DFT results

According to MACE-MPA-0 (machine-learned potential), ordered InSb$_{0.5}$As$_{0.5}$ (space group P$\bar{4}$m2) (-1.5% axial strain in the [001] direction) (remark: without LO-TO splitting) has a maximum zone-center phonon frequency (no LO-TO splitting) of 202 cm-1.

According to MEAM (force field), TiN (titanium nitride) (+1.5% equibiaxial strain in (110), other strain components zero) (remark: without LO-TO splitting) has a maximum zone-center phonon frequency (no LO-TO splitting) of 530 cm-1.

At the RPBE level, B2 rubidium iodide (+1% isotropic strain within the (001) plane) (remark: without LO-TO splitting) shows a maximum zone-center phonon frequency (no LO-TO splitting) of 34 cm-1. In experiments on RbI (Fm-3m), the highest zone-centre phonon is 76 cm⁻¹ (film, far-infrared transmission).

At the DFT-PBEsol level, ordered AlAs$_{0.5}$Sb$_{0.5}$ (space group P$\bar{4}$m2) (remark: without LO-TO splitting) shows a maximum zone-center phonon frequency (no LO-TO splitting) of 356 cm-1.

According to DFT-PBE, cubic perovskite strontium hafnate (-1.6% axial strain in the [110] direction) (remark: without LO-TO splitting) has a maximum zone-center phonon frequency (no LO-TO splitting) of 589 cm-1.

According to DFT-PBEsol, ordered Ge$_{0.25}$Si$_{0.75}$ (space group P$\bar{4}$m2) (+2.4% isotropic strain within the (100) plane) (remark: without LO-TO splitting) has a maximum zone-center phonon frequency (no LO-TO splitting) of 474 cm-1. Measurements on Ge0.25Si0.75 (diamond-type random alloy, Fd-3m) find a highest zone-centre phonon of 502 cm⁻¹ (film, 300 K, Raman scattering).

At the PET-OMat-S (machine-learned potential) level, Ni2Cu3Ag3 (space group P-6m2) (remark: without LO-TO splitting) shows a maximum zone-center phonon frequency (no LO-TO splitting) of 266 cm-1.

According to DFT-PBE, AuBr$_{6}$Cs$_{2}$In (space group Fm$\bar{3}$m) (at the lattice parameters of Rb$_{2}$AuInBr$_{6}$) (remark: without LO-TO splitting) has a maximum zone-center phonon frequency (no LO-TO splitting) of 150 cm-1.

At the GFN1-xTB (tight binding) level, AsGaInP (space group P3m1) (+1.2% isotropic strain within the (0001) plane) (remark: without LO-TO splitting) shows a maximum zone-center phonon frequency (no LO-TO splitting) of 317 cm-1.

At the DFT-PBEsol level, double perovskite barium magnesium tungstate (space group Fm$\bar{3}$m) (remark: without LO-TO splitting) shows a maximum zone-center phonon frequency (no LO-TO splitting) of 809 cm-1. In experiments on it, the highest zone-centre phonon is 807 cm⁻¹ (300 K, Raman spectroscopy).

According to DFT-PBEsol, ordered Zr$_{0.75}$Hf$_{0.25}$O$_{2}$ (space group P$\bar{4}$m2) (+0.75% isotropic strain within the (001) plane) (remark: without LO-TO splitting) has a maximum zone-center phonon frequency (no LO-TO splitting) of 645 cm-1.

At the DFT-PBE level, ordered Si$_{0.5}$Ge$_{0.5}$ (space group R$\bar{3}$m) (+1% isotropic strain within the (10$\bar{1}$0) plane) (remark: without LO-TO splitting) shows a maximum zone-center phonon frequency (no LO-TO splitting) of 465 cm-1. In the lab, Si0.5Ge0.5 (diamond-type random alloy, Fd-3m) shows a highest zone-centre phonon of 490 cm⁻¹ (film, 300 K, Raman scattering).